DFT results

Crystal, Symmetry, Case, Method, Remark, Result, experimental value
ScIn₃GaN₅, "R3m, rhombohedral", "(0001) biaxial strain, ε = -0.75%", HISS, -, average volume per atom 14.0 A^3/atom, -
InPbO₃, "P3̄1m, trigonal", -, MACE-MPA-0 (machine-learned potential), -, average volume per atom 19.3 A^3/atom, -
TaPd₆Al, "P4/mmm, tetragonal", -, TM, -, formation energy per atom -0.58 eV/atom, -
Cs₂AlF₅, "P4/mmm, tetragonal", -, DFT (PBEsol), -, average volume per atom 20.5 A^3/atom, "Cs2AlF5 (Pmn21): volume = 19.29 Å³/atom (295 K, diffraction)"
InN, -, -, vdW-DF3-opt1, -, calculated VBM–CBM gap 0.00 eV, "band gap = 0.69 eV (wurtzite, 0 K)"
CsIrSe₂, "R3m, rhombohedral", -, LAK, doubtful: it includes the strain energy of another functional's geometry, formation energy per atom -0.71 eV/atom, -
NaLuO₂, "P6₃/mmc, hexagonal", at 4 GPa, DFT (PBEsol), -, ε(0) 13.5, -
Ba₂HFCl₂, "P4̄m2, tetragonal", -, optPBE-vdW, -, stiffness matrix element C33 55.95 GPa; stiffness matrix element C44 19.22 GPa; Poisson's ratio νH in the Hill approximation 0.291; longitudinal sound speed in the polycrystalline material 3.917 km/s; polycrystalline transverse sound velocity 2.126 km/s; Debye temperature derived from elastic moduli 246.0 K, -
Sr₂LuBiO₆, "Fm3̄m, cubic", -, DFT-LDA, -, mean clamped-ion dielectric constant 4.665; long-wavelength refractive index n∞ averaged over polarisation directions 2.160; linear birefringence (e-ray index minus o-ray index) 0.000, -
ReAlPb, "P4/nmm, tetragonal", -, LAK, doubtful: it includes the strain energy of another functional's geometry, formation energy per atom 0.24 eV/atom, -
Mg₂Cd₂ZnTe₅, "R3m, rhombohedral", -, PET-OMAD-S (machine-learned potential), -, lowest Γ-point phonon frequency excluding acoustic modes (imaginary reported as negative) 19.03 1/cm; orientation-averaged phonon thermal conductivity at 300 K 4.288 W/mK; phonon thermal conductivity perpendicular to the c-axis at 300 K 4.556 W/mK; c-axis component of the lattice thermal conductivity tensor at 300 K 3.752 W/mK; average lattice thermal conductivity of the isotopically pure crystal at 300 K 4.375 W/mK, -
LaYSn₂, "Amm2, orthorhombic", -, DFT (PBEsol), -, formation energy per atom -0.82 eV/atom, -
Ag₂SiSe₃, "P2₁/c, monoclinic", in the Ag₂SiS₃ lattice, DFT (PBEsol), without LO-TO splitting, highest phonon wavenumber at q = 0 (without LO–TO splitting) 479 1/cm, -
GeC, "R3m, rhombohedral", -, DFT (PBEsol), -, calculated VBM–CBM gap 1.86 eV, -
Pd, -, under uniaxial strain of +3.6% in the [110] direction, AM05, -, average volume per atom 14.6 A^3/atom, unstrained Pd (Fm-3m): volume = 14.75 Å³/atom (diffraction)
BaMgPt₂In, "F222, orthorhombic", -, HISS+SOC, -, average volume per atom 23.3 A^3/atom, -
YTaN₂, "P6₃/mmc, hexagonal", -, r²SCAN+SOC, -, formation energy per atom -1.64 eV/atom, -
In₄GaBAs₆, "C222, orthorhombic", -, DFT (PBEsol), -, formation energy per atom -0.07 eV/atom, -
Ta₄AuC₂S, "P6̄m2, hexagonal", -, DFT (PBEsol), -, formation energy per atom -0.68 eV/atom, -
Mg₂Zn₂S₃Se, "Pm, monoclinic", under uniaxial strain of -1.6% in the [010] direction, r2SCAN meta-GGA, -, energy relative to the unstrained structure 1.296 meV atom⁻¹; uniaxial normal stress (compression negative) -1.193 GPa, -
fluorite-type SrCl₂, "Fm3̄m, cubic", under uniaxial strain of -0.8% in the [110] direction, r²SCAN+D3(BJ), -, lowest Γ-point phonon frequency excluding acoustic modes (imaginary reported as negative) 143.4 1/cm, -
Zr₂BiSb, "R3m, rhombohedral", -, DFT (PBEsol), -, calculated VBM–CBM gap 0.00 eV, -
Ti₃C₂Al MAX phase, -, -, r2SCAN meta-GGA, -, density 4.252 g cm⁻³; mean NN distance 2.230 Å; unit cell dimension a 3.069 Å; c-axis length 18.63 Å; average distance from the Al site to its 12 nearest neighbors 2.983 Å, "density = 4.2 g/cm³ (312 MAX phase), a = 3.075, c = 18.578 Å (312 MAX phase)"
wurtzite BP, "P6₃mc, hexagonal", under uniaxial strain of +2% in the [112̄0] direction, DFT (PBEsol), without LO-TO splitting, highest phonon wavenumber at q = 0 (without LO–TO splitting) 799 1/cm, "unstrained BP (zinc blende, F-43m): highest zone-centre phonon = 794 cm⁻¹ (300 K, Raman scattering)"
YTiPdCu, "F4̄3m, cubic", -, r²SCAN+D3(BJ)-ATM, -, formation energy per atom -0.29 eV/atom, -
Ge₂N₂O, "Imm2, orthorhombic", +1.6% biaxial (001) strain at constant perpendicular cell length, DFT (PBEsol), -, "energy relative to the unstrained structure 5.243 meV atom⁻¹; average in-plane normal stress (+ tensile, − compressive) 3.823 GPa", -
Ba₂SbBr, "R3̄m, rhombohedral", -, DFT (PBEsol), -, formation energy per atom -1.59 eV/atom, -
InSnIBr2, C2/m, -, r2SCAN meta-GGA, -, calculated VBM–CBM gap 1.74 eV, -
Ti₃W₅, "Im3̄m, cubic", -, EAM (force field), -, bulk elastic modulus 231 GPa, -
ZrPd₃Au₂, "Cmmm, orthorhombic", "(001) biaxial strain, ε = -1%", EAM (force field), -, lowest Γ-point phonon frequency excluding acoustic modes (imaginary reported as negative) 75.30 1/cm, -
AcBr₂I, "Cmcm, orthorhombic", under uniaxial strain of +1% in the [010] direction, HSE06 hybrid DFT, -, calculated VBM–CBM gap 3.82 eV, -
ZrSnO₄, "Cmmm, orthorhombic", -, r²SCAN+D3(BJ)-ATM, -, mean clamped-ion dielectric constant 4.309; long-wavelength refractive index n∞ averaged over polarisation directions 2.076, -